Calculated properties

[PBEsol] CoNi2Si6 in Immm: lattice constant a = 3.784 Å, lattice constant b = 5.332 Å, lattice constant c = 11.35 Å, density = 5.002 g/cm³, mean distance to the nearest neighbour = 2.302 Å
[PBE] tetragonal GeBiSbSe4 in I-4m2: energy of formation = -0.2 eV per atom
[r2SCAN+rVV10] tetragonal YFe2B2 in I4/mmm: calculated band gap = 0.0 eV
[PBEsol] TaReSe4, 2D sheet: electron affinity = 4.1 eV
[PBEsol] zinc-blende AlAs in F-43m, +0.75% biaxial strain in the (001) plane: static permittivity = 12 [experiment: unstrained AlAs (zincblende, F-43m): static permittivity = 10.1 (298 K)]
[r2SCAN+D3(BJ)] 6H-SiC in P63mc, -1.5% uniaxial strain along [0001] (remark: doubtful: the k-points may have missed a band edge, or a crossing of bands): mean electron mass = 0.43 electron masses [experiment: unstrained SiC (6H, P63mc): electron mass = 0.61 m_e]
[PET-MAD-S 1.6 (machine-learned potential)] cubic Sr2ZnMoO6 in Fm-3m, under biaxial strain of -3% in the (110) plane: volume = 12 Å³ per atom [experiment: unstrained Sr2ZnMoO6 (I4/m): volume = 12.46 Å³/atom (diffraction)]
[CHGNet 0.3.0 (machine-learned potential)] L10 NiFe in P4/mmm, (001)-plane biaxial strain: +1%, cell clamped out of plane (remark: without LO-TO splitting): top optical phonon = 176 cm⁻¹
[PBE] monoclinic ZrMoO5 in Pm, under biaxial strain of -2% in the (010) plane (remark: doubtful): mean electron mass = 0.78 electron masses
[MACE-MPA-0+D3(BJ) (machine-learned potential)] monoclinic HfZrS4 in Pc: volume = 19 Å³ per atom
[LDA] orthorhombic SnHfO4 in Cmmm: calculated band gap = 2.3 eV
[SevenNet-0 (machine-learned potential)] VNiSi in F-43m: volume = 14 Å³ per atom
[LAK] monoclinic Ta2Nb2CN3 in Cm, ε_[100] = +3%, uniaxial: density of states within about 0.2 eV of the Fermi level = 0.300 states/eV per atom
[rSCAN] hexagonal Fe2CoPd in P-6m2: density of states within about 0.2 eV of the Fermi level = 1.130 states/eV per atom, mean Fermi velocity = 2.614 10⁵ m/s, spin polarisation near the Fermi level = -75.36 %, largest spin moment on one atom = 3.022 μB
[PBEsol] trigonal MgGeN2 in P3m1 (remark: doubtful: the gap is so narrow that the bands may be inverted): mean electron mass = 0.10 electron masses
[PBEsol] tetragonal PtCu in P4/mmm, at p = 12 GPa: change in volume = -4.647 %
[HSE06@PBE] trigonal Hf4SSe7 in P3m1, under biaxial strain of -1% in the (0001) plane: calculated band gap = 1.0 eV
[r2SCAN] rhombohedral Zr3Si3N8 in R3: lattice constant a = 9.243 Å, lattice constant c = 6.717 Å, density = 4.712 g/cm³, mean distance to the nearest neighbour = 1.802 Å
[r2SCAN] tetragonal CaWO4 (remark: without LO-TO splitting): top optical phonon = 925 cm⁻¹ [experiment: highest zone-centre phonon = 912 cm⁻¹ (scheelite, quoted from earlier observation)]
[PBEsol] trigonal InAlN2 in P3m1, under biaxial strain of +0.5% in the (0001) plane: energy relative to the unstrained cell = 0.679 meV/atom, mean in-plane stress, positive in tension = 1.580 GPa
[MACE-MPA-0 (machine-learned potential)] tetragonal ZnSnSb2 in I-42d, at p = 4 GPa: lowest optical phonon at the zone centre (negative if imaginary) = 34.30 cm⁻¹
[r2SCAN] trigonal TiMo3CN3 in P3m1, under biaxial strain of -2.25% in the (11-20) plane: lattice constant a = 2.844 Å, lattice constant c = 21.96 Å, density = 8.258 g/cm³, mean distance to the nearest neighbour = 2.117 Å, shortest distance from C to its first shell of neighbours = 2.123 Å, longest distance from C to its first shell of neighbours = 2.177 Å
[LDA (VWN)] MnCoNi6 in R-3m: density of states within about 0.2 eV of the Fermi level = 1.442 states/eV per atom, spin polarisation near the Fermi level = -26.36 %, largest spin moment on one atom = 2.900 μB
[r2SCAN+D3(BJ)] monoclinic TaSnPt2Te8 in P2/m, under biaxial strain of +0.75% in the (001) plane: volume = 28 Å³ per atom
[PBEsol] triclinic SbTiNbO6 in P-1: volume = 12 Å³ per atom
[r2SCAN] MgLa2MoO6 in R-3: density of states within about 0.2 eV of the Fermi level = 0.457 states/eV per atom, spin polarisation near the Fermi level = 100 %, largest spin moment on one atom = 1.627 μB
[LDA] rhombohedral Ta2Nb3C5 in R-3m, under biaxial strain of -0.5% in the (0001) plane: calculated band gap = 0.0 eV
[PBE+U] monoclinic CoNi3Mn4O12 in C2/m: net moment = 0.1 μB per atom
[rigid-ion Morse (force field)] LiNbO3-type MgSnO3: lowest optical phonon at the zone centre (negative if imaginary) = 185.8 cm⁻¹
[r2SCAN+D3(BJ)] monoclinic Hf2ZrTiS2Se6 in Cm, under biaxial strain of -1.5% in the (100) plane: volume = 23 Å³ per atom
[PBEsol] orthorhombic PbSnSSe in Amm2, at p = 4 GPa: volume = 24 Å³ per atom
[PBEsol] baddeleyite-type NbNO in P21/c, under biaxial strain of +1.5% in the (001) plane: energy relative to the unstrained cell = 6.803 meV/atom, mean in-plane stress, positive in tension = 7.073 GPa